* VTe2 [P-6m2]: LDA (VWN) net moment 0.29 μB/atom
* Cu3Au-type VPt3, +3% [001] uniaxial strain, lateral dimensions fixed: GAM net moment 0.32 μB/atom; vs lab value: unstrained VPt3 (Pm-3m): saturation moment per atom 0.025 μB (4.2 K, high-field magnetization to 150 kOe)
* Fe1 Lu2 O6 Zn1 [R-3, rhombohedral]: mBEEF net moment 0.20 μB/atom
* Ni1 Sn1 [P63/mmc, hexagonal], lattice fixed to that of PtSn: DFT (PBEsol) net moment 0.00 μB/atom
* Fe1 Ge1 Mn2 [F-43m, cubic]: DFT-LDA (remark: doubtful) net moment 0.51 μB/atom
* B2 Fe3 Pd1 [Fmm2, orthorhombic]: DFT-LDA net moment 1.02 μB/atom
* Fe2Ga2S5 [P-3m1], +1.2% uniaxial strain along [11-20]: r2SCAN+rVV10 (remark: not the ground state) net moment 0.89 μB/atom
* Ti2NiGa [P4/mmm], on the lattice of Sc2NiGa: PBEsol+SOC net moment 0.28 μB/atom
* Fe1 Ge3 Mn4 [P4/mmm, tetragonal]: rev-vdW-DF2 net moment 0.89 μB/atom; vs lab value: Mn0.8Fe0.2Ge0.6 (alloy, P63/mcm): saturation moment per atom 1.469 μB (saturation moment per metal atom)
* Co3 Mg1 Ni1 Sc1 [R3m, rhombohedral]: r2SCAN meta-GGA net moment 0.67 μB/atom
* Ca1 Mn1 Pt1 Si2 [I-4m2, tetragonal]: HSE06 hybrid DFT net moment 0.76 μB/atom
* Co1 Cu1 Ni1 Ta1 [Pmmm, orthorhombic], lattice fixed to that of TaRuNiCu: r2SCAN+rVV10 net moment 0.00 μB/atom